DFT results

According to r2SCAN, SrHfO3 [Pnma] has a volume of 14 Å³/atom.
According to r2SCAN, FePtB [Cmcm] (remark: the magnetic order is undecided) has a magnetic moment of 0.0 μB/atom.
According to the study of a defect (r2SCAN, against HSE06's band edges), N on O's site in MgAl2O4 [R3m] has a defect's formation energy in mid-gap, under the growth that favours it of 2.70 eV.
At the the study of adsorption in BEEF-vdW (on RPBE's structures) level, the NbSiP(10-1) surface [C2/m] shows a spread of the adsorption energy of H over BEEF-vdW's ensemble of 0.06 eV.
At the r2SCAN level, the (100) surface plane of SLAO (SrLaAlO₄) [C2/m] shows an ionization potential of 4.1 eV.
At the r2SCAN level, Co₂Rh [C2/m] shows a volume of 12 Å³/atom.
At the r2SCAN+rVV10 level, Zr(CO₃)(OH)₂ [P2₁] shows a shear modulus of 51 GPa and a Young's modulus of 131 GPa.
According to r2SCAN+rVV10, lithium orthovanadate (Li₃VO₄) [I-42m] has a shear modulus of 39 GPa and a Young's modulus of 100 GPa.
According to r2SCAN, the melilite-type Y₂Be₂SiO₇(211) surface has a surface energy of 1.7 J/m2.
At the r2SCAN level, the ordered Mg₀.₇₅Zn₁.₂₅PtO₄(110) surface [Cm] shows a surface energy of 1.6 J/m2.
According to r2SCAN+D4, Rh₂BiSb [P2₁/m] has a bulk modulus of 134 GPa.
At the r2SCAN level, Li2CaO2 [P-3m1] shows a density of 2.74 g/cm³, an energy above competing phases of 24 meV/atom and a cohesive energy of 4.63 eV/atom.
According to r2SCAN, Sc₆Pd₆CuAl₁₆ [Fm-3m] has a magnetic moment of 0.0 μB/atom.
According to r2SCAN, Sr₅Nb₁₄O₂₈ [P-6] has a density of 5.43 g/cm³, an energy above competing phases of 121 meV/atom, a cohesive energy of 6.56 eV/atom and a states at Fermi level of 0.15 per eV per atom.
At the r2SCAN level, CsMn₃WSi₈O₂₄ [P2] shows a volume of 14 Å³/atom.
According to r2SCAN, W₂Co₃Si Laves phase has a volume of 12 Å³/atom.
At the r2SCAN level, BaThP₂ [P6₃/mmc] shows a density of 6.00 g/cm³ and a cohesive energy of 5.28 eV/atom.
At the r2SCAN+U level, Ni9O14 [C2] shows a largest atomic moment of 1.66 μB, a magnetisation of 0.00 T and a lead of parallel spins over the best other order of -21 meV per magnetic atom.
At the HSE06 level, Sb₂TeSe₂ [R3m] shows a calculated least direct gap of 0.65 eV and a calculated band gap with spin-orbit coupling of 0.33 eV.
According to r2SCAN, TlBaI3 [Cmcm] has a calculated band gap of 3.7 eV.
According to r2SCAN, V₂CSb [R-3m] has a formation energy of -0.4 eV/atom.
According to PBEsol, hafnium digermanide (HfGe₂) [P6₂22] has a volume of 17 Å³/atom. Measurements on HfGe2 (Cmcm) find a volume of 18.03 Å³/atom (diffraction).
At the r2SCAN level, Mg₄PI₅ [P2₁/m] shows a bulk modulus of 25 GPa.
According to r2SCAN, the (112) surface plane of calcium strontium orthosilicate (SrCaSiO₄) [Pnma] has a surface energy of 1.1 J/m2.